DFT results

Mn3CuZn4 [Cmmm]
functional: WC
average volume per atom: 12.6 Å³/atom

Sr2HfTiO6 [#123], 12 GPa
functional: DFT-PBE
average volume per atom: 12.4 Å³/atom

GaAl4P5 [#119]
functional: GFN1-xTB (tight binding)
average volume per atom: 21.6 Å³/atom

parascandolaite (KMgF3), (110) in-plane biaxial strain of +0.5%
functional: DFT-PBE
average volume per atom: 13.3 Å³/atom
observed: unstrained KMgF3 (Pm-3m): volume 12.70 Å³/atom (diffraction)

Zn3InMnO6 [#8]
functional: PBE+U
average volume per atom: 12.4 Å³/atom

MnCl2 [#12], (001) in-plane biaxial strain of -2%
functional: DFT (LDA)
average volume per atom: 20.0 Å³/atom

MnCoPdNi [#25], (001) in-plane biaxial strain of +1.5%
functional: DFT-PBEsol
average volume per atom: 12.4 Å³/atom

In3GaSe3S [P3m1], +0.75% biaxial strain in the (0001) plane
functional: PBE+D3(BJ)
average volume per atom: 27.7 Å³/atom

spinel Mg2SiO4
functional: DFT-PBEsol
average volume per atom: 9.4 Å³/atom
observed: volume 9.36 Å³/atom (diffraction)

FeCoPtNi [#47]
functional: PET-OMat-S (machine-learned potential)
average volume per atom: 12.4 Å³/atom

Si3C [#156], 1.5 GPa
functional: DFT-PBEsol
average volume per atom: 14.3 Å³/atom

Sc2InN3 [C2/m], +0.8% biaxial strain in the (001) plane
functional: DFT-PBE
average volume per atom: 12.1 Å³/atom

Lu2ScInN4 [#119]
functional: DFT-PBEsol
average volume per atom: 12.6 Å³/atom

Zr2SSe3 [P3m1]
functional: rev-vdW-DF2
average volume per atom: 24.8 Å³/atom

WCo2Al [#225], spins antiparallel between neighbouring (111) planes
functional: DFT-PBEsol
average volume per atom: 12.3 Å³/atom

InGaAl2Se6 [#146], (0001) in-plane biaxial strain of -1.2%
functional: optB88-vdW
average volume per atom: 22.7 Å³/atom